triclinic InGa2AlSb3As (space group P1, triclinic) | DFT-HSE06 | volumetric mass density: 5.202 g/cm³ | average nearest-neighbour interatomic distance: 2.573 Å | lattice constant a: 6.137 Å | lattice parameter b: 6.138 Å | length of lattice vector c: 7.485 Å | mean interatomic distance between indium and its 4 nearest neighbouring atoms: 2.765 Å
kagome-staircase Ni3V2O8 | DFT-HSE06 | volumetric mass density: 4.853 g/cm³ | average nearest-neighbour interatomic distance: 1.779 Å | lattice constant a: 5.929 Å | lattice parameter b: 11.38 Å | length of lattice vector c: 8.234 Å | mean interatomic distance between nickel and its 6 nearest neighbouring atoms: 2.063 Å [experiment: density 4.86 g/cm³ (powder, X-ray density, X-ray and neutron diffraction), a = 5.933, b = 11.385, c = 8.239 Å (diffraction, on the paper's own axes)]
tetragonal BaCaTe2 (space group P4/mmm, tetragonal) | DFT-r2SCAN | volumetric mass density: 4.617 g/cm³ | average nearest-neighbour interatomic distance: 3.386 Å | lattice constant a: 4.793 Å | length of lattice vector c: 6.772 Å | average distance from the Ba site to its 6 nearest neighbors: 3.388 Å
orthorhombic Ti3W2Zn (space group Cmmm, orthorhombic) | DFT-r2SCAN | volumetric mass density: 10.14 g/cm³ | average nearest-neighbour interatomic distance: 2.681 Å | lattice constant a: 4.497 Å | lattice parameter b: 13.06 Å | length of lattice vector c: 3.216 Å | average distance from the W site to its 14 nearest neighbors: 2.911 Å
K2MnCl5Br (space group I4mm) | DFT-HSE06 | volumetric mass density: 2.623 g/cm³ | average nearest-neighbour interatomic distance: 2.571 Å | lattice constant a: 7.035 Å | length of lattice vector c: 9.985 Å | average distance from the K site to its 12 nearest neighbors: 3.527 Å
tetragonal In2ZrTi (space group P4mm, tetragonal) | DFT-r2SCAN | volumetric mass density: 7.064 g/cm³ | average nearest-neighbour interatomic distance: 3.030 Å | lattice constant a: 3.090 Å | length of lattice vector c: 9.078 Å | average distance from the In site to its 12 nearest neighbors: 3.189 Å
monoclinic V4C2As3P (space group Pm, monoclinic) | rVV10 | volumetric mass density: 5.345 g/cm³ | average nearest-neighbour interatomic distance: 2.265 Å | lattice constant a: 5.186 Å | lattice parameter b: 3.007 Å | length of lattice vector c: 9.785 Å | cell angle beta (conventional cell): 100.1 deg
orthorhombic V6Mo3MnCr2 (space group Cmmm, orthorhombic) | DFT-PBEsol | volumetric mass density: 8.064 g/cm³ | average nearest-neighbour interatomic distance: 2.538 Å | lattice constant a: 4.177 Å | lattice parameter b: 12.53 Å | length of lattice vector c: 5.919 Å | mean interatomic distance between chromium and its 8 nearest neighbouring atoms: 2.524 Å
RhPb2 (space group Fm-3m) | DFT-r2SCAN | volumetric mass density: 11.87 g/cm³ | average nearest-neighbour interatomic distance: 2.864 Å | lattice constant a: 6.615 Å | average distance from the Pb site to its 4 nearest neighbors: 2.864 Å
orthorhombic Mo2NiB2 | DFT-r2SCAN | volumetric mass density: 8.852 g/cm³ | average nearest-neighbour interatomic distance: 2.081 Å | lattice constant a: 3.178 Å | lattice parameter b: 4.541 Å | length of lattice vector c: 7.078 Å | average distance from the Ni site to its 4 nearest neighbors: 2.084 Å [experiment: density 8.836 g/cm³, a = 3.18, b = 4.55, c = 7.07 Å (diffraction, on the paper's own axes)]
orthorhombic Mg4Sc4CoNi (space group Cmmm, orthorhombic) | DFT-r2SCAN | volumetric mass density: 3.235 g/cm³ | average nearest-neighbour interatomic distance: 2.887 Å | lattice constant a: 4.498 Å | lattice parameter b: 20.03 Å | length of lattice vector c: 4.498 Å | mean interatomic distance between cobalt and its 8 nearest neighbouring atoms: 2.722 Å
cubic IrPt3 (space group Pm-3m, cubic) | DFT-r2SCAN | volumetric mass density: 21.50 g/cm³ | average nearest-neighbour interatomic distance: 2.769 Å | lattice constant a: 3.916 Å | average distance from the Pt site to its 12 nearest neighbors: 2.769 Å
orthorhombic Sn3HgS4 (space group Cmmm, orthorhombic) | DFT-PBEsol | volumetric mass density: 6.255 g/cm³ | average nearest-neighbour interatomic distance: 2.825 Å | lattice constant a: 7.943 Å | lattice parameter b: 11.37 Å | length of lattice vector c: 4.029 Å | average distance from the Sn site to its 6 nearest neighbors: 2.835 Å
orthorhombic K2Se (space group Fdd2, orthorhombic) | DFT-r2SCAN | volumetric mass density: 2.429 g/cm³ | average nearest-neighbour interatomic distance: 3.217 Å | lattice constant a: 9.691 Å | lattice parameter b: 17.69 Å | length of lattice vector c: 5.012 Å | average distance from the K site to its 8 nearest neighbors: 3.456 Å [experiment: K2Se (cubic, Fm-3m): density 2.29 g/cm³ (298 K)]
tetragonal MgHg2ZnSe4 (space group P-42m, tetragonal) | DFT-r2SCAN | volumetric mass density: 6.232 g/cm³ | average nearest-neighbour interatomic distance: 2.533 Å | lattice constant a: 6.001 Å | length of lattice vector c: 5.969 Å | average distance from the Hg site to its 4 nearest neighbors: 2.669 Å
Ti3WAl4 (space group C2/m) | DFT-r2SCAN | volumetric mass density: 5.762 g/cm³ | average nearest-neighbour interatomic distance: 2.755 Å | lattice constant a: 9.881 Å | lattice parameter b: 5.541 Å | length of lattice vector c: 4.928 Å | cell angle beta (conventional cell): 111.6 deg
monoclinic LaHTeS (space group Pm, monoclinic) | DFT-PBEsol | volumetric mass density: 4.960 g/cm³ | average nearest-neighbour interatomic distance: 2.133 Å | lattice constant a: 6.061 Å | lattice parameter b: 4.504 Å | length of lattice vector c: 7.348 Å | cell angle beta (conventional cell): 90.64 deg
hexagonal Nb4B2SnSb (space group P-6m2, hexagonal) | DFT-r2SCAN | volumetric mass density: 7.975 g/cm³ | average nearest-neighbour interatomic distance: 2.436 Å | lattice constant a: 3.378 Å | length of lattice vector c: 13.35 Å | average distance from the Sb site to its 6 nearest neighbors: 2.856 Å
trigonal CaLaPtCu (space group P3m1, trigonal) | DFT-r2SCAN | volumetric mass density: 7.215 g/cm³ | average nearest-neighbour interatomic distance: 2.758 Å | lattice constant a: 4.757 Å | length of lattice vector c: 5.140 Å | average distance from the Pt site to its 2 nearest neighbors: 2.570 Å
cubic LuZrF6 (space group Fm-3m, cubic) | DFT-r2SCAN | volumetric mass density: 4.138 g/cm³ | average nearest-neighbour interatomic distance: 2.109 Å | lattice constant a: 8.482 Å | average distance from the Lu site to its 6 nearest neighbors: 2.136 Å
monoclinic CsK3Au2Bi2 (space group Pm, monoclinic) | DFT-r2SCAN | volumetric mass density: 5.814 g/cm³ | average nearest-neighbour interatomic distance: 3.155 Å | lattice constant a: 6.458 Å | lattice parameter b: 6.951 Å | length of lattice vector c: 7.162 Å | cell angle beta (conventional cell): 109.4 deg
rhombohedral In5Al2As5P2 (space group R3m, rhombohedral) | DFT-r2SCAN | volumetric mass density: 4.850 g/cm³ | average nearest-neighbour interatomic distance: 2.533 Å | lattice constant a: 4.187 Å | length of lattice vector c: 72.00 Å | average distance from the P site to its 4 nearest neighbors: 2.540 Å
tetragonal LaRh2Li4 (space group I4/mmm, tetragonal) | DFT-r2SCAN | volumetric mass density: 5.502 g/cm³ | average nearest-neighbour interatomic distance: 2.595 Å | lattice constant a: 6.499 Å | length of lattice vector c: 5.322 Å | average distance from the Li site to its 9 nearest neighbors: 2.710 Å
tetragonal Ca2La4Sn2ON (space group I4/mmm, tetragonal) | DFT-r2SCAN | volumetric mass density: 5.930 g/cm³ | average nearest-neighbour interatomic distance: 2.687 Å | lattice constant a: 7.174 Å | length of lattice vector c: 9.828 Å | average distance from the O site to its 6 nearest neighbors: 2.529 Å